{"compound": "PtPdTe2Se2", "space_group": "Pm", "system": "at 1 GPa", "method": "DFT (r2SCAN)", "electronic DOS in a window of about ±0.2 eV centered on the Fermi energy [states/eV per atom]": 0.384}
{"compound": "LaBiAl2O6", "space_group": "P42/mcm", "system": "-3% biaxial strain in the (001) plane", "method": "DFT (r2SCAN)", "m_h* (harmonic average over directions) [m_e]": 0.561, "strain-induced change in total energy [meV atom⁻¹]": 23.82, "mean biaxial stress (tension positive) [GPa]": -12.12}
{"compound": "rock-salt HfC", "space_group": "Fm-3m", "method": "DFT (r2SCAN)", "bulk modulus B_0 [GPa]": 253, "expt.": "bulk modulus 241 GPa (298 K)"}
{"compound": "In3AlSb4", "space_group": "Amm2", "method": "PET-MAD-S 1.6 (machine-learned potential)", "atomic volume [Å³ per atom]": 33.5}
{"compound": "LiNbO3-type TaLiO3", "system": "-1% biaxial strain in the (0001) plane", "method": "DFT (PBE)", "remark": "doubtful", "m_h* (harmonic average over directions) [m_e]": 1.803}
{"compound": "indium gallium tungsten oxide In3Ga3WO12", "space_group": "R3, #146", "method": "DFT (PBE)", "remark": "doubtful: it includes the strain energy of another functional's geometry", "ΔH_f [eV per atom]": -1.72}
{"compound": "Ga3InP3As", "space_group": "Cm, #8", "system": "-1% biaxial strain in the (001) plane", "method": "HSE06@PBE", "theoretical E_gap [eV]": 1.80}
{"compound": "LiPt", "space_group": "Pm-3m", "method": "DFT (PBE)", "atomic volume [Å³ per atom]": 12.8, "expt.": "LiPt (P-6m2): volume 13.62 Å³/atom (diffraction)"}
{"compound": "NbHf3C2N2", "space_group": "Cm, #8", "method": "DFT (PBE)", "electronic DOS in a window of about ±0.2 eV centered on the Fermi energy [states/eV per atom]": 0.306}
{"compound": "Mg2AsBr", "space_group": "R3m", "system": "at 2 GPa", "method": "vdW-DF-cx", "theoretical E_gap [eV]": 0.27}
{"compound": "intermetallic TaCo", "space_group": "P-6m2, #187", "method": "DFT (PBEsol)", "remark": "doubtful", "electronic DOS in a window of about ±0.2 eV centered on the Fermi energy [states/eV per atom]": 1.429}
{"compound": "Sr2Fe3O5", "space_group": "P2/m", "method": "PBE+U", "ΔH_f [eV per atom]": -2.12}